DFT results

LaNiC₂ (lanthanum nickel carbide) [Amm2]
functional: DFT (PBEsol)
cell volume per atom: 13.5 Å³/atom

Mo₂N (dimolybdenum nitride) [P6₃/mmc]
functional: DFT (r2SCAN)
cell volume per atom: 12.0 Å³/atom
measured: Mo2N (I41/amd): volume = 11.76 Å³/atom (diffraction)

WMn₃N₄ [Pmn2₁]
functional: DFT (r2SCAN)
cell volume per atom: 12.7 Å³/atom

TaSiAs [P4/nmm]
functional: DFT (LDA)
cell volume per atom: 15.5 Å³/atom
measured: volume = 16.03 Å³/atom (diffraction)

cubic BaSnO3 [Pm-3m]
functional: DFT (r2SCAN)
cell volume per atom: 14.1 Å³/atom
measured: volume = 13.87 Å³/atom (diffraction)

Ba7Sc6Al2O19 [P63/mmc]
functional: DFT (r2SCAN)
cell volume per atom: 15.1 Å³/atom
measured: volume = 15.13 Å³/atom (diffraction)

Ga₁₃In₂Ni₁₂Ti [F-43m]
functional: r2SCAN+rVV10
cell volume per atom: 13.5 Å³/atom

Al₄Cs₂Sb₃Te₂I [P-4m2]
functional: r2SCAN+rVV10
cell volume per atom: 34.2 Å³/atom

SnRhMg₂ [P6₃/mmc]
functional: DFT (r2SCAN)
cell volume per atom: 19.2 Å³/atom

WTaCsO₆ [Imma]
functional: DFT (r2SCAN)
cell volume per atom: 15.6 Å³/atom

wurtzite AlN [P63mc]
functional: HSEsol
cell volume per atom: 10.2 Å³/atom
measured: volume = 10.43 Å³/atom (diffraction)

SrNaGeSe [P-42m]
functional: r2SCAN+rVV10
cell volume per atom: 28.2 Å³/atom

Cr2MoO6 [P-421m]
functional: r2SCAN+U
cell volume per atom: 10.2 Å³/atom

Al₄Zn₂Au₃Pd₃ [Immm]
functional: DFT (r2SCAN)
cell volume per atom: 14.9 Å³/atom

BiLi₂Cs [P-3m1]
functional: r2SCAN+rVV10
cell volume per atom: 31.9 Å³/atom

Fe4Ni15Ge [Cm]
functional: DFT (r2SCAN)
cell volume per atom: 10.9 Å³/atom